FeCr<sub>3</sub>Co<sub>2</sub>O<sub>8</sub> in No. 166 was studied in PBE (remark: not the ground state; doubtful), where its density of states N(E) averaged over approximately E<sub>F</sub> ± 0.4 eV equals 0.478 states/eV per atom and its spin polarization ratio near the Fermi energy equals -23.45 %.
Within PBE, a (10-10)-oriented Ti<sub>2</sub>ZrN<sub>3</sub> surface in No. 164 (8.0 Å film) is found to have a density of states N(E) averaged over approximately E<sub>F</sub> ± 0.2 eV of 0.542 states/eV per atom.
Within SevenNet-0 (machine-learned potential), VW3Si8 in Immm is found to have a bulk modulus B of 214 GPa.
a (010)-oriented ordered Cd<sub>0.25</sub>Zn<sub>0.75</sub>O surface in No. 8 (5.0 Å film) was studied in PBE, where its electron affinity (EA) equals 4.58 eV.
Within SevenNet-l3i5+D3(BJ) (machine-learned potential), ZnSn<sub>3</sub>O<sub>4</sub> in No. 25 is found to have a bulk modulus B of 31 GPa.
Within PBE, ordered In<sub>0.75</sub>Ga<sub>0.25</sub>N in No. 215 is found to have a cell volume per atom of 14.9 Å3/atom.
Within rVV10, Fe substituting for Mo (site 1 of 2) in Mo2V2SeTe7 in P3m1 (25% Fe) is found to have a density of states N(E) averaged over approximately E<sub>F</sub> ± 0.4 eV of 0.453 states/eV per atom, a spin polarization ratio near the Fermi energy of -12.70 %, a net spin magnetisation per cell of 5.249 Bohr magnetons and a maximum spin magnetic moment on a single atom of 1.778 Bohr magnetons.
A 2D form of PdTa<sub>2</sub>Se<sub>6</sub> in No. 12 (2 layers) was studied in PBE, where its vacuum work function equals 5.10 eV.
a (11-20)-oriented Zr<sub>2</sub>Hf<sub>2</sub>C<sub>3</sub>N surface in No. 166 (4.9 Å film) was studied in PET-OMat-S (machine-learned potential), where its surface formation energy equals 3.25 J/m².
RuMoN<sub>2</sub> in No. 194 was studied in AM05, where its density of states N(E) averaged over approximately E<sub>F</sub> ± 0.4 eV equals 0.746 states/eV per atom.
Within PBEsol, the Nb<sub>Zr</sub> defect in Mo<sub>2</sub>Zr in No. 141 (under -0.8% of biaxial strain in the (001) plane, 1 in 8) is found to have a density of states N(E) averaged over approximately E<sub>F</sub> ± 0.4 eV of 0.633 states/eV per atom.
The (001) surface of FeB in Pnma (5.9 Å film) was studied in PBEsol, where its net magnetic moment μ equals 0.86 μB/atom.
Within BLYP, Bi substituting for Ti in SrTiO3 in R3m (1 in 7) (remark: doubtful: it includes the strain energy of another functional's geometry) is found to have a substitutional energy of 8.63 eV.
Within PBEsol, a (001)-oriented sodium thioantimonate surface in No. 217 (7.1 Å film) is found to have an E<sub>vac</sub> − E<sub>VBM</sub> of 6.38 eV.
A 2D form of ReNa<sub>2</sub>I<sub>3</sub>Br<sub>3</sub> was studied in PBE (remark: doubtful: it includes the strain energy of another functional's geometry), where its heat of formation equals -0.79 eV atom⁻¹.
Within LDA, a (010)-oriented Bi<sub>3</sub>SbS<sub>2</sub>Te<sub>4</sub> surface in No. 8 (4.2 Å film) is found to have a surface formation energy of 0.36 J/m².
Within PBE, Li2TaNbO6 in C2 is found to have a conduction-band effective mass of 1.72 m₀.
Within PBEsol, a (100)-oriented ruthenium diboride surface in No. 59 (11.4 Å film) is found to have a vacuum work function of 5.12 eV.
a (110)-oriented cubic scandium nitride surface (11.1 Å film) was studied in PBE+D2, where its density of states N(E) averaged over approximately E<sub>F</sub> ± 0.2 eV equals 0.056 states/eV per atom.
Within HSE06@PBE, Sn<sub>4</sub>SSe<sub>2</sub>Te in No. 6 is found to have a calculated minimum direct energy gap of 1.127 eV.
Within PBEsol, the (110) surface of rock-salt NaCl in Fm-3m (5.9 Å film) is found to have an electron affinity (EA) of 1.96 eV. As measured, NaCl (rock salt, Fm-3m) has an electron affinity of 0.5 eV (single crystal, from lowering of Na work function at Na colloids in NaCl, photoconductivity versus photoemission threshold).
The (100) surface of LaCuSbO in P4/nmm (6.1 Å film) was studied in PW91, where its vacuum work function equals 2.48 eV.
a (010)-oriented ZrHfCo<sub>4</sub>Si<sub>4</sub> surface in No. 12 (7.4 Å film) was studied in PBEsol, where its vacuum work function equals 4.64 eV.
HgPb2Sn in Cm was studied in PET-OMAD-S (machine-learned potential) (remark: doubtful), where its bulk modulus B equals 44 GPa.
The neutral V<sub>Cu</sub> defect (next to 2 O) in Cu<sub>8</sub>O<sub>3</sub>S in No. 111 (24-atom cell, from the pure elements) was studied in PBE (remark: doubtful: it includes the strain energy of another functional's geometry), where its formation enthalpy equals 0.29 eV.
Within PBE, Al4PSb2As in Cm is found to have a cell volume per atom of 25.9 Å3/atom.
A 2D form of lead selenite in No. 11 (2 layers) was studied in rVV10, where its m<sub>h</sub>* (harmonic average over directions) equals 3.375 m₀.
Within PBE, a neutral F interstitial in RbBiF6 in R-3 (under +2% of biaxial strain in the (0001) plane, 24-atom cell) is found to have a net spin magnetisation per cell of 1 Bohr magnetons and a maximum spin magnetic moment on a single atom of 0.476 Bohr magnetons.
The neutral V<sub>S</sub> defect (site 4 of 4) in ordered Mo<sub>0.25</sub>W<sub>0.75</sub>S<sub>2</sub> in No. 44 (24-atom cell) was studied in r²SCAN+rVV10, where its calculated largest energy gap near the Fermi level equals 0.395 eV and its calculated gap between the highest occupied and lowest unoccupied levels equals 0.395 eV. When Mo0.25W0.75S2 (alloy, P63/mmc) is measured, the optical gap is 1.9 eV (1 layer, reflectance contrast at room temperature).
a (10-10)-oriented L11 CuPt surface in No. 166 (4.7 Å film) was studied in PBE, where its mean NN distance equals 2.562 angstrom, its z<sub>max</sub> − z<sub>min</sub> of the slab's atomic positions equals 3.762 angstrom and its shortest interatomic distance d<sub>min</sub> equals 2.508 angstrom.
Within SevenNet-l3i5+D3(BJ) (machine-learned potential), In substituting for Al in ScAlO3 in R32 (1 in 8) is found to have a substitutional energy of 3.75 eV.
A thin (10-10)-oriented layer of niobium nitride (about 10 Å thick, with Ta for the outermost Nb) was studied in r²SCAN, where its calculated energy band gap equals 0.00 eV.